First-principles data

formula	symmetry	system	theory	result	experiment
cubic RbCdF3	Pm-3m	-	r2SCAN	lowest optical phonon at the zone centre (negative if imaginary) 68.67 cm⁻¹; mean electronic relative permittivity 2.302; long-wavelength refractive index (mean over directions) 1.517; birefringence (extraordinary less ordinary index) 0.000	-
manganese selenophosphate (MnPSe3)	-	2D sheet, on the lattice of MnPS3	PBEsol	magnetic moment 0.91 μB per atom	-
BST 50/50 (BaSrTi2O6)	P4mm, #99	+1.2% uniaxial strain along [100]	PBE0	computed smallest direct gap 4.479 eV	BaSrTi2O6 (alloy, Pm-3m): smallest direct gap = 3.96 eV (film, optical transmittance)
MgZn4S5	R3m	at 8 GPa	BLYP	hole mass (harmonic mean over directions) 0.458 m_e	-
PbFe2SnO6	R3, #146	-	PET-OMat-S (machine-learned potential)	elastic constant C44 42.43 GPa; Poisson's ratio (Hill average) 0.321; longitudinal speed of sound in a polycrystal 5.298 km/s; transverse speed of sound in a polycrystal 2.718 km/s; elastic Debye temperature 389.9 K	-
Si3CO8	C2, #5	+0.75% biaxial strain in the (001) plane	PBE0@PBE	computed band gap 8.61 eV	-
Ga3V3N8	P-6, #174	+1.5% uniaxial strain along [0001]	PBEsol	lattice constant a 8.097 Å; lattice constant c 3.184 Å; density 4.354 g/cm³; mean distance to the nearest neighbour 1.791 Å; shortest distance from N to its first shell of neighbours 1.731 Å; longest distance from N to its first shell of neighbours 1.988 Å	-
divanadium pentoxide (V2O5)	I4/mmm, #139	-	r2SCAN	lattice constant a 4.944 Å; lattice constant c 8.729 Å; density 2.831 g/cm³; mean distance to the nearest neighbour 1.778 Å; shortest distance from O to its first shell of neighbours 1.748 Å; longest distance from O to its first shell of neighbours 1.801 Å	V2O5 (Pmmn): density = 3.357 g/cm³
KLaTiBiO6	F-43m, #216	-	PBEsol	volume 13.7 Å³ per atom	-
TiVO4	Pc, #7	-2.25% uniaxial strain along [010]	PBEsol	magnetic moment 0.17 μB per atom	-
Sn7ZnO8	Cm, #8	-2% uniaxial strain along [100]	LDA	electron effective mass 0.44 electron masses	-
Ru3Ir2Co	P-3m1	+1.5% uniaxial strain along [0001]	PET-OMat-S (machine-learned potential)	energy relative to the unstrained cell 4.810 meV/atom; uniaxial stress, positive in tension 7.395 GPa	-